compound & symmetry & case & method & remark & highest-frequency Γ mode without LO–TO splitting [cm^-1] & experimental value \\
\hline
NiSnO3 & #148 & -2.25% uniaxial strain along [11-20] & PET-OMat-S (machine-learned potential) & without LO-TO splitting & 606 & - \\
ZrTiNb2N4 & Pmm2 & - & MACE-MPA-0 (machine-learned potential) & without LO-TO splitting & 646 & - \\
SrZn2AlSi & #107 & - & PET-OMat-S (machine-learned potential) & without LO-TO splitting & 349 & - \\
AcCuTeO6 & #149 & +1.2% shear strain between [11-20] and [0001] & DFT (r2SCAN) & without LO-TO splitting & 709 & - \\
CdBeSSe & #115 & - & DFT (r2SCAN) & without LO-TO splitting & 544 & - \\
dehydroxylated pyrophyllite (Al2Si4O11) & #2 & +1.5% uniaxial strain along [010], other dimensions held & SevenNet-l3i5+D3(BJ) (machine-learned potential) & without LO-TO splitting & 1092 & - \\
MoPt4 & #87 & +1% biaxial strain in the (001) plane, other dimensions held & DFT (PBEsol) & without LO-TO splitting & 166 & - \\
SnZn4S5 & #44 & - & DFT (r2SCAN) & without LO-TO splitting & 331 & - \\
Ti4Ga3Hg & #139 & on the lattice of Ti4Cu3Hg & MACE-MPA-0 (machine-learned potential) & without LO-TO splitting & 328 & - \\
Zr2NiAl & #25 & - & HISS & without LO-TO splitting & 358 & - \\
HfTe2 & #166 & - & DFT (LDA) & without LO-TO splitting & 183 & - \\
Ta2SiGe3 & #156 & - & DFT (r2SCAN) & without LO-TO splitting & 393 & - \\
Ag2SiTe3 & Imm2 & - & DFT (PBEsol) & without LO-TO splitting & 350 & - \\
La2OCl & #166 & - & MACE-MPA-0 (machine-learned potential) & without LO-TO splitting & 272 & - \\
1T-VS2 & - & -1.2% uniaxial strain along [11-20] & r²SCAN+D3(BJ) & without LO-TO splitting & 404 & unstrained VS2 (P-3m1): highest zone-centre phonon 390 cm⁻¹ (powder, 5 K, far-infrared absorption in a CsI pellet) \\
Rb3WO3F3 & #146 & - & PET-MAD-S 1.6 (machine-learned potential) & without LO-TO splitting & 903 & - \\
Sc2GeTe & #194 & - & hybrid DFT (HSE06) & without LO-TO splitting & 276 & - \\
SrAuIn2Ge & #107 & +1% uniaxial strain along [110], other dimensions held & PET-OMat-S (machine-learned potential) & without LO-TO splitting & 179 & - \\
RbRhS2 & R-3m & - & DFT (LDA) & without LO-TO splitting & 337 & - \\
Ni3Sn-type Ni3In & - & -2.4% uniaxial strain along [1-100], other dimensions held & PET-OMat-S (machine-learned potential) & without LO-TO splitting & 273 & - \\
VNb5 & Cmmm & at 7.5 GPa & DFT (PBEsol) & without LO-TO splitting & 247 & - \\
RhCu2Ga & #123 & +3% uniaxial strain along [110], other dimensions held & hybrid DFT (HSE06) & without LO-TO splitting & 224 & - \\
MgBeZnSe3 & #156 & +3.6% shear strain between [1-100] and [0001] & DFT (r2SCAN) & without LO-TO splitting & 517 & - \\
Heusler Co2MnGa & #225 & +2% biaxial strain in the (111) plane & DFT (PBEsol) & without LO-TO splitting & 275 & Co2MnGa (Fm-3m): highest zone-centre phonon 260 cm⁻¹ (film, room-temperature infrared reflectance and transmittance) \\